Calculated properties

With BEEF-vdW, we obtain for trigonal La2CI2 (P-3m1) (remark: without LO-TO splitting) a highest Γ-point phonon frequency of 401 cm^-1.
With GGA-PBEsol, we obtain for cubic RhPtAl2 intermetallic (Fm-3m) (remark: without LO-TO splitting) a highest Γ-point phonon frequency of 318 cm^-1.
With HSE, we obtain for TiNb2Ru4Al (R-3m) (remark: without LO-TO splitting) a highest Γ-point phonon frequency of 311 cm^-1.
With GGA-PBEsol, we obtain for cubic Mn2OsSi (manganese osmium silicide) (F-43m) (remark: without LO-TO splitting) a highest Γ-point phonon frequency of 334 cm^-1.
Calculations on RhFe3 (Pmmn) with r²SCAN (remark: doubtful: it relaxed to a cell whose proportions differ from the given one's by over 8%; without LO-TO splitting) yield a highest Γ-point phonon frequency of 296 cm^-1.
Calculations on tetragonal Cd2PbSiBi4 (I-42m) with PET-OMat-S (machine-learned potential) (remark: without LO-TO splitting) yield a highest Γ-point phonon frequency of 282 cm^-1.
Calculations on orthorhombic Zn7Cu intermetallic (Fmmm) with LDA (remark: doubtful: it relaxed to a cell whose proportions differ from the given one's by over 8%; without LO-TO splitting) yield a highest Γ-point phonon frequency of 252 cm^-1.
Calculations on cubic TiIrCoAl intermetallic (F-43m) with optPBE-vdW (remark: without LO-TO splitting) yield a highest Γ-point phonon frequency of 314 cm^-1.
With MACE-MPA-0 (machine-learned potential), we obtain for IrAgCu2Ga4 (P3m1) (remark: without LO-TO splitting) a highest Γ-point phonon frequency of 201 cm^-1.
With MACE-MPA-0 (machine-learned potential), we obtain for tetragonal ordered Mg0.5Zn0.5Se0.25Te0.75 (P-4m2) (remark: without LO-TO splitting) a highest Γ-point phonon frequency of 275 cm^-1.
Calculations on monoclinic PbSn5Te6 (lead tin telluride) (C2/m) with PET-OMAD-S (machine-learned potential) (remark: without LO-TO splitting) yield a highest Γ-point phonon frequency of 124 cm^-1.
With GGA-PBEsol, we obtain for monoclinic ordered Mg0.6Cd0.2Zn0.2Se0.2Te0.8 (Cm) (remark: without LO-TO splitting) a highest Γ-point phonon frequency of 277 cm^-1.
Calculations on orthorhombic CH3Br (Cmc2_1) with HSE06+D3 (remark: without LO-TO splitting) yield a highest Γ-point phonon frequency of 3206 cm^-1.
With GGA-PBEsol, we obtain for tetragonal Ti2Nb3Ni5 intermetallic (P4/mmm) (remark: without LO-TO splitting) a highest Γ-point phonon frequency of 266 cm^-1.
With PET-OMat-S (machine-learned potential), we obtain for orthorhombic Sr2Mn4GaSi3 (strontium manganese gallium silicide) (Amm2) (remark: without LO-TO splitting) a highest Γ-point phonon frequency of 360 cm^-1.
With HSE, we obtain for cubic AgBGe4N4 (P-43m) (remark: without LO-TO splitting) a highest Γ-point phonon frequency of 1093 cm^-1.
Calculations on tetragonal XeF2 (I4/mmm) (at a pressure of 8 GPa) with HSE06+D3 (remark: without LO-TO splitting) yield a highest Γ-point phonon frequency of 540 cm^-1.
Calculations on BAl3P3As (P3m1) with GGA-PBEsol (remark: without LO-TO splitting) yield a highest Γ-point phonon frequency of 684 cm^-1.
With HSE06+D3, we obtain for CS2 (P42/mnm) (at 1.5 GPa) (remark: without LO-TO splitting) a highest Γ-point phonon frequency of 1549 cm^-1. When CS2 (Cmce) at ambient pressure is measured, the highest zone-centre phonon is 1530 cm⁻¹ (ATR infrared).
Calculations on cubic Ti6Ga2Se (titanium gallium selenide) (Fm-3m) with GGA-PBEsol (remark: without LO-TO splitting) yield a highest Γ-point phonon frequency of 406 cm^-1.
With SevenNet-l3i5 (machine-learned potential), we obtain for tetragonal WAs2 (tungsten arsenide) (I4/mcm) (remark: without LO-TO splitting) a highest Γ-point phonon frequency of 237 cm^-1.
With BEEF-vdW, we obtain for tetragonal Ba4CuAuSb2 (barium copper gold antimonide) (P4/mmm) (remark: without LO-TO splitting) a highest Γ-point phonon frequency of 106 cm^-1.
With SevenNet-l3i5 (machine-learned potential), we obtain for tetragonal EuCuSH (P4/nmm) (remark: without LO-TO splitting) a highest Γ-point phonon frequency of 957 cm^-1.
Calculations on orthorhombic MnFeGa intermetallic (Pnma) with r²SCAN (remark: without LO-TO splitting) yield a highest Γ-point phonon frequency of 288 cm^-1.